DFT results

MACE-MPA-0+D3(BJ) (machine-learned potential) run on Mg3ZnSn2Si2O12 (R3) finished: θ_D from the mean sound velocity = 594.5 K
vdW-DF2 run on ordered ZnS₀.₅Te₀.₅ (P3m1, #156) finished: average volume per atom = 27.4 Å^3/atom
HSE06@PBE run on Li₄GeSiS₆ (Cm, #8) finished: theoretical largest energy gap near the Fermi level = 3.379 eV, theoretical highest occupied to lowest unoccupied eigenvalue gap = 3.379 eV
DFT (r2SCAN) run on CdTe, (110) film, about 12 Å thick finished: theoretical E_g = 1.65 eV
DFT-PBEsol run on MnFeAuAl (F-43m, #216) finished: unit-cell parameter a = 5.993 Å
PW91 run on SnGeTe2 (Cm), (010) surface, 8.5 Å film finished: electron affinity = 4.01 eV
PET-MAD-S 1.6 (machine-learned potential) run on ordered PtGe₀.₅Si₀.₅ (P2₁/m, #11) finished: average volume per atom = 15.8 Å^3/atom
DFT-PBEsol run on In₂GaAl₂As₅ (Cm, #8), neutral Ga antisite on the In site (site 2 of 2), 30-atom supercell finished: average outward movement of the atoms coordinating the defect site = -0.137 Å, largest displacement magnitude among host-lattice atoms = 0.155 Å
DFT (LDA) run on AlInGa2Zn2O8 (Pm) (remark: doubtful) finished: orientationally averaged effective hole mass (harmonic average) = 1.200 mₑ
MACE-MPA-0+D3(BJ) (machine-learned potential) run on ordered In₀.₅Ga₀.₅As (P-4m2, #115), neutral vacant In site (site 2 of 2), vs. pure elements, 24 atoms/cell finished: ΔE_f = 2.44 eV
optB86b-vdW run on Bi₂Te₃, Te-site Sb (6-fold site) in a sheet, site fraction 1/21 (remark: doubtful) finished: M_tot per cell = 0.498 μ_B, maximum local spin moment = 0.065 μ_B
HSE06@PBE run on ordered MoS₀.₅Se₁.₅ (P3m1, #156), Mo-site W (next to 6 Se), site fraction 1/8 finished: theoretical largest energy gap near the Fermi level = 1.162 eV, theoretical highest occupied to lowest unoccupied eigenvalue gap = 1.162 eV
DFT-PBEsol run on CoNi₃Si₈ (Pm-3m, #221), Ni-site Fe, site fraction 1/12 (remark: doubtful) finished: DOS near E_F (about ±0.4 eV) = 0.167 states/eV per atom
hybrid DFT (HSE06) run on orthorhombic tridymite (SiO₂) (C222₁, #20) finished: theoretical largest energy gap near the Fermi level = 7.380 eV, theoretical highest occupied to lowest unoccupied eigenvalue gap = 7.380 eV; vs experiment: SiO2 (phase not stated): band gap = 9.0 eV (300 K)
DFT-PBEsol run on Si₃C (R-3m, #166), C-site B, site fraction 1/8 (remark: doubtful) finished: substitution energy E_sub = -0.86 eV
DFT-PBEsol run on (100)-oriented Sc₂In₂AlN₅ surface (C2/m, #12), 4.6 Å slab finished: work function Φ = 4.97 eV
DFT-PBEsol run on LaLu5Al2O12 (Cm) finished: CBM effective mass = 0.39 mₑ
DFT-PBEsol run on IrNiSi₂ (Pmm2, #25) finished: average volume per atom = 12.4 Å^3/atom
DFT-PBEsol run on ordered Ga₀.₅Al₀.₅N (P3m1, #156), neutral vacant Al site (site 2 of 3), 48-atom supercell (remark: doubtful: the moment doesn't fit the electron count, so bands are partly filled on this k-mesh) finished: M_tot per cell = 2.692 μ_B, maximum local spin moment = 0.425 μ_B
DFT-PBEsol run on TiMoN₂ (P3m1, #156), neutral vacant Mo site (site 1 of 2), vs. pure elements, 32 atoms/cell finished: ΔE_f = 2.46 eV
PET-OMat-S (machine-learned potential) run on AgCrS₂ (R3m, #160) finished: average volume per atom = 18.5 Å^3/atom; vs experiment: volume = 17.93 Å³/atom (4 K, diffraction)
DFT-PBEsol run on FeCo₂Pt (Pmmm, #47) finished: average volume per atom = 11.9 Å^3/atom
DFT-PBEsol run on (010)-oriented CuAl₃ surface (C2/m, #12), 6.9 Å slab finished: γ_surf = 1.15 J/m2
DFT-PBEsol run on MgZnPI (P3m1), (11-20) surface, 8.5 Å film finished: electron affinity = 4.01 eV
vdW-DF2 run on Ni₂B (I4/mcm, #140) finished: DOS near E_F (about ±0.2 eV) = 0.601 states/eV per atom
DFT-PBE run on Mo₄TeSeS₆, isolated sheet finished: mixing energy relative to isostructural Mo₂SeS₃ and Mo₂TeS₃ sheets = 1.328 meV per atom
DFT-PBEsol run on CoCuSn (P63/mmc), (11-20) surface, 6.4 Å film finished: DOS near E_F (about ±0.2 eV) = 1.146 states/eV per atom
DFT (r2SCAN) run on Ta₄NbMo₃C₆ (Pm, #6) finished: DOS near E_F (about ±0.4 eV) = 0.375 states/eV per atom, E_mix (ref. Ta₂Nb₂C₃ and Ta₂Mo₂C₃, both R3m) = -46.18 meV per atom
DFT-PBE run on BeZn₃S₄ (P-43m, #215) finished: CBM effective mass = 0.22 mₑ
optB88-vdW run on NbMo₃S₈ (P-6m2, #187) finished: DOS near E_F (about ±0.4 eV) = 0.189 states/eV per atom
DFT (LDA) run on (11-20)-oriented CuPt-ordered In₀.₅Ga₀.₅P surface, 6.0 Å slab finished: theoretical E_g = 0.53 eV; vs experiment: bulk In0.5Ga0.5P (CuPt-ordered, R3m): band gap = 1.8 eV (298 K, spontaneously ordered sample, approximate value)
DFT-PBE run on (001)-oriented fcc Tc surface, 21.3 Å slab finished: γ_surf = 2.94 J/m2